{"formula": "Br2MnN2V", "sg": "P-6m2", "xc": "DFT (r2SCAN)", "mean density of states in a window of roughly ±0.2 eV centred on EF [states/eV per atom]": 0.354, "spin polarization near the Fermi level [%]": 72.21, "max. atomic spin moment ms [μ_B]": 4.379}
{"formula": "AgS3SeTeY3", "sg": "P-6", "xc": "DFT (PBEsol)", "average volume per atom [Å3/atom]": 36.1}
{"formula": "Ruddlesden-Popper Ba2SnO4", "sg": "I4/mmm", "case": "-2.4% biaxial strain in the (001) plane", "xc": "DFT (PBE)", "average volume per atom [Å3/atom]": 16.5, "measured": "unstrained Ba2SnO4 (I4/mmm): volume 16.17 Å³/atom (diffraction)"}
{"formula": "ordered Sn0.5Si1.5GeC", "sg": "P3m1", "xc": "rVV10", "formation enthalpy [eV/atom]": 0.21}
{"formula": "intermetallic TiTaNbCo9", "sg": "P4mm", "xc": "DFT (PBE)", "formation enthalpy [eV/atom]": -0.22}
{"formula": "CoAl6", "sg": "I4/mmm", "xc": "DFT (PBE)", "mean density of states in a window of roughly ±0.2 eV centred on EF [states/eV per atom]": 0.431}
{"formula": "ordered CuIn0.5Ga0.5O2", "sg": "P-3m1", "xc": "DFT (r2SCAN)", "remark": "without LO-TO splitting", "highest phonon wavenumber at q = 0 (without LO–TO splitting) [1/cm]": 742}
{"formula": "MgO", "sg": "Fm-3m", "case": "+2.4% biaxial strain in the (001) plane", "xc": "DFT (PBE)", "average volume per atom [Å3/atom]": 9.9, "measured": "unstrained MgO (Fm-3m): volume 9.34 Å³/atom (300 K, diffraction)"}